Simulation summary

## ScCo2Al5 (I4/mmm)
PET-OMat-S (machine-learned potential) results
lowest optical phonon at the zone centre (negative if imaginary): 170.3 cm⁻¹

## AuSi₄ (Ccce, No. 68)
MS-PBEl results
remark: doubtful: the k-mesh, or the interpolation on it, may be too coarse
density of states within about 0.2 eV of the Fermi level: 0.376 states/eV per atom

## Zr2Ni4GaSb (P-3m1), +1% uniaxial strain along [1-100]
r2SCAN meta-GGA results
lattice constant a: 4.161 Å
lattice constant c: 8.155 Å
density: 8.325 g/cm³
mean distance to the nearest neighbour: 2.529 Å
shortest distance from Sb to its first shell of neighbours: 2.523 Å
longest distance from Sb to its first shell of neighbours: 2.531 Å

## CdZn₅ (Cmmm, No. 65)
r2SCAN meta-GGA results
reflectance at 589 nm: 93.89 %
refractive index at 589 nm: 0.488
extinction coefficient at 589 nm: 5.450
refractive index at 193 nm: 0.157
extinction coefficient at 193 nm: 1.855

## Cu₂MoCl₆ (R-3, No. 148), ε_biax = +0.75% in the (0001) plane
DFT-LDA results
density of states within about 0.2 eV of the Fermi level: 0.485 states/eV per atom
spin polarisation near the Fermi level: 99.98 %
largest spin moment on one atom: 1.641 μB

## RaBi₂O₆ (P-31m, No. 162)
HSE06 hybrid DFT results
formation energy: -1.33 eV per atom

## Mo4Cr (I4/m)
DFT (PBEsol) results
density of states within about 0.2 eV of the Fermi level: 0.677 states/eV per atom

## RhAuCd₂In₂ (P4/mmm, No. 123)
DFT-LDA results
density of states within about 0.4 eV of the Fermi level: 0.469 states/eV per atom

## ordered Hf₀.₂Zr₀.₈Zn (P4/mmm, No. 123)
HSEsol+SOC results
density of states within about 0.2 eV of the Fermi level: 0.186 states/eV per atom

## D019 WIr₃, +6.75% [11-20]/[1-100] shear strain
HSE06 hybrid DFT results
computed band gap: 0.00 eV

## SrMg₂Au₂Al₂ (R-3m, No. 166)
PET-MAD-S 1.6 (machine-learned potential) results
remark: without LO-TO splitting
highest zone-center phonon: 307 cm⁻¹

## CrCu2ZnN (P4/mmm), -4.5% biaxial strain in the (001) plane, other dimensions held
DFT-LDA results
energy relative to the unstrained cell: 67.07 meV/atom
mean in-plane stress, positive in tension: -25.00 GPa

## BeCu₂ZrS₄ (I-42m, No. 121)
mBEEF results
electron effective mass: 1.24 electron masses

## ScZn₃AlO₆ (R3m, No. 160)
DFT-LDA results
remark: doubtful: it includes the strain energy of another functional's geometry
formation energy: -2.61 eV per atom

## C32H22CuN8O4S4 (P1), at 4 GPa
PBEsol+DMFT results
largest lasting moment of a d shell in the paramagnet: 0.079 μB
largest instantaneous moment of a d shell: 0.376 μB
mass enhancement of the quasiparticles: 1.032

## Tl3SbF6 (R3)
DFT (PBEsol) results
hole mass (harmonic mean over directions): 1.885 m_e

## Zn2Al2N2SO (Pm)
MS1 results
volume: 13.0 Å³ per atom

## Sr₂Pt₄Si₃ (I-4m2, No. 119), ε_biax = -1% in the (100) plane
r2SCAN meta-GGA results
density of states within about 0.2 eV of the Fermi level: 0.570 states/eV per atom
energy relative to the unstrained cell: 2.131 meV/atom
mean in-plane stress, positive in tension: -1.682 GPa

## C₃H₂₀N₄S₁₀ (Fmm2, No. 42), at 0.5 GPa
rVV10 results
computed smallest direct gap: 1.455 eV

## BaSrY2O5 (P-1), -0.75% biaxial strain in the (001) plane
optPBE-vdW results
computed smallest direct gap: 3.278 eV

## manganese ditelluride (MnTe₂) (R-3m, No. 166)
PBEsol+DMFT results
largest lasting moment of a d shell in the paramagnet: 3.298 μB
largest instantaneous moment of a d shell: 3.497 μB

## o-Ni₄B₃, at 9 GPa
r2SCAN meta-GGA results
lattice constant a: 11.72 Å
lattice constant b: 2.950 Å
lattice constant c: 6.448 Å
density: 7.959 g/cm³
mean distance to the nearest neighbour: 1.968 Å
shortest distance from Ni to its first shell of neighbours: 1.987 Å
experiment: Ni4B3 (Pnma): a = 11.954, b = 2.982, c = 6.568 Å (diffraction, on the paper's own axes); Ni4B3 (o-Ni4B3, orthorhombic, Pnma) at ambient pressure: density = 7.55 g/cm³

## Pd₇AuIn₄ (P-6m2, No. 187), at the lattice parameters of Ni₇AuIn₄
r2SCAN meta-GGA results
mean distance to the nearest neighbour: 2.556 Å
mean distance from the Pd site to its first shell of neighbours: 2.777 Å

## Ni₄V₂Ge₅ (Ibam, No. 72)
DFT (PBEsol) results
volume: 13.4 Å³ per atom

## V₄CrMn (P4/mmm, No. 123), ε_biax = -1.2% in the (100) plane
TASK results
density of states within about 0.2 eV of the Fermi level: 0.770 states/eV per atom

## Fe₅PtNi₆ (Immm, No. 71)
DFT (PBEsol) results
lattice constant a: 3.528 Å
lattice constant b: 7.157 Å
lattice constant c: 10.63 Å
density: 10.22 g/cm³
mean distance to the nearest neighbour: 2.461 Å

## Sc3RhCo2Ge3 (Amm2)
r2SCAN meta-GGA results
density of states within about 0.2 eV of the Fermi level: 0.406 states/eV per atom

## Ca₆Mg₂CN (P4/mmm, No. 123), at 0.5 GPa
DFT-LDA results
density of states within about 0.2 eV of the Fermi level: 0.898 states/eV per atom

## MgSn₂HgSe₄ (P2/m, No. 10)
r2SCAN meta-GGA results
density of states within about 0.2 eV of the Fermi level: 0.205 states/eV per atom

## KRb2Ag3O6 (C2/m), C2/m order with 67% unlike pairs
MACE-MPA-0 (machine-learned potential) results
transverse speed of sound in a polycrystal: 1.824 km/s
elastic Debye temperature: 232.2 K

## Ti₂Mn₂Co₂GaAl (P-4m2, No. 115)
DFT (PBEsol) results
remark: without LO-TO splitting
highest zone-center phonon: 365 cm⁻¹

## BaPbAg₂Te₂F₂ (P4mm, No. 99)
DFT (PBEsol) results
volume: 22.9 Å³ per atom